First-principles data

Q: What does DFT-r2SCAN give for ScNb$_{3}$Zr$_{2}$ [P-62m]?
A: The lowest optical phonon at the zone centre (negative if imaginary) is -47.02 cm⁻¹.

Q: What does DFT-HSE06 give for SrIrRh [Imma]?
A: The lowest optical phonon at the zone centre (negative if imaginary) is 40.95 cm⁻¹.

Q: What does DFT-r2SCAN give for V$_{2}$IrC [R3m] (-0.5% [11-20] uniaxial strain)?
A: The lowest optical phonon at the zone centre (negative if imaginary) is 118.5 cm⁻¹.

Task: estimate the DFT-PBEsol result for NiAuSn [I4/mmm] (+1.5% uniaxial strain along [100], other dimensions held).
Answer: lowest optical phonon at the zone centre (negative if imaginary) 53.30 cm⁻¹

Task: estimate the DFT-r2SCAN result for Cd4TaNbN6 [C2].
Answer: lowest optical phonon at the zone centre (negative if imaginary) 45.50 cm⁻¹

Task: estimate the DFT-HSE06 result for ordered Cd$_{0.5}$Zn$_{0.5}$SiAs$_{2}$ [I-4] (+2% (100) biaxial strain).
Answer: lowest optical phonon at the zone centre (negative if imaginary) 65.23 cm⁻¹

Task: estimate the HSE03 result for CaMgZn$_{2}$Ga [I-4m2].
Answer: lowest optical phonon at the zone centre (negative if imaginary) 97.50 cm⁻¹

Q: What does DFT-PBEsol give for Mg3Cd2ZnTe6 [P3m1]?
A: The lowest optical phonon at the zone centre (negative if imaginary) is 20.13 cm⁻¹.

Q: What does DFT-PBEsol give for half-Heusler TaFeSb [F-43m] (+1.6% biaxial strain in the (111) plane)?
A: The lowest optical phonon at the zone centre (negative if imaginary) is 176.1 cm⁻¹, the mean lattice thermal conductivity at 300 K is 25.40 W/(m K), the lattice thermal conductivity across the c axis at 300 K is 25.39 W/(m K), the lattice thermal conductivity along the c axis at 300 K is 25.40 W/(m K) and the mean lattice thermal conductivity at 300 K with a single isotope of each element is 25.60 W/(m K).
When unstrained TaFeSb (F-43m) is measured, the thermal conductivity is 8.8 W/(m K) (polycrystal, 295 K, laser flash).

Q: What does DFT-r2SCAN give for BaSb2B2O7 [R32]?
A: The lowest optical phonon at the zone centre (negative if imaginary) is 67.54 cm⁻¹, the mean electronic relative permittivity is 3.958, the long-wavelength refractive index (mean over directions) is 1.989 and the birefringence (extraordinary less ordinary index) is -0.259.

Q: What does DFT-r2SCAN give for Na$_{2}$ZrBr$_{6}$ [Fm-3m]?
A: The lowest optical phonon at the zone centre (negative if imaginary) is -75.76 cm⁻¹, the mean electronic relative permittivity is 3.380, the long-wavelength refractive index (mean over directions) is 1.839 and the birefringence (extraordinary less ordinary index) is 0.000.

Q: What does r2SCAN+rVV10 give for RuSeF [P3m1] (at the lattice parameters of RuSF)?
A: The lowest optical phonon at the zone centre (negative if imaginary) is 233.6 cm⁻¹.

Q: What does rVV10 give for Th$_{3}$Te$_{3}$H$_{3}$IBr$_{2}$ [Cm]?
A: The lowest optical phonon at the zone centre (negative if imaginary) is 54.23 cm⁻¹.

Q: What does rVV10 give for Hf2TiSe6 [P-3m1]?
A: The lowest optical phonon at the zone centre (negative if imaginary) is 18.69 cm⁻¹.

Q: What does DFT-r2SCAN give for ordered InP$_{0.75}$Sb$_{0.25}$ [P-43m]?
A: The lowest optical phonon at the zone centre (negative if imaginary) is 57.52 cm⁻¹, the mean lattice thermal conductivity at 300 K is 20.00 W/(m K) and the mean lattice thermal conductivity at 300 K with a single isotope of each element is 20.11 W/(m K).

Q: What does HISS give for NbPd$_{2}$Al [P4/mmm] (pressurized to 4 GPa)?
A: The lowest optical phonon at the zone centre (negative if imaginary) is 122.4 cm⁻¹.

Task: estimate the PET-OMat-S (machine-learned potential) result for TaAu [Cmcm].
Answer: lowest optical phonon at the zone centre (negative if imaginary) 54.90 cm⁻¹

Q: What does SevenNet-l3i5 (machine-learned potential) give for TaNbW$_{3}$ [I4mm]?
A: The lowest optical phonon at the zone centre (negative if imaginary) is 87.24 cm⁻¹.

Task: estimate the PET-OMat-S (machine-learned potential) result for Ta$_{8}$In [I4/mmm] (at the lattice parameters of Ta$_{8}$Al).
Answer: lowest optical phonon at the zone centre (negative if imaginary) 65.59 cm⁻¹

Task: estimate the DFT-r2SCAN result for ordered Ga$_{0.2}$Sc$_{0.6}$In$_{0.2}$N [Imm2].
Answer: lowest optical phonon at the zone centre (negative if imaginary) -75.98 cm⁻¹

Task: estimate the MACE-MPA-0 (machine-learned potential) result for Mn$_{2}$CoSn [F-43m] (ε = +2.4% along [111], all other strain components zero).
Answer: lowest optical phonon at the zone centre (negative if imaginary) 134.4 cm⁻¹

Q: What does PBEsol+D3(BJ)-ATM give for RbKAg2Se2 [P4mm]?
A: The lowest optical phonon at the zone centre (negative if imaginary) is 45.51 cm⁻¹.

Task: estimate the r2SCAN+rVV10 result for 2H-VTe$_{2}$ [P6$_{3}$/mmc].
Answer: lowest optical phonon at the zone centre (negative if imaginary) 21.55 cm⁻¹

Q: What does DFT-PBEsol give for K$_{2}$CaZn$_{2}$Te$_{4}$ [C2/m] (at the lattice parameters of K$_{2}$CaCd$_{2}$Te$_{4}$)?
A: The lowest optical phonon at the zone centre (negative if imaginary) is 41.92 cm⁻¹.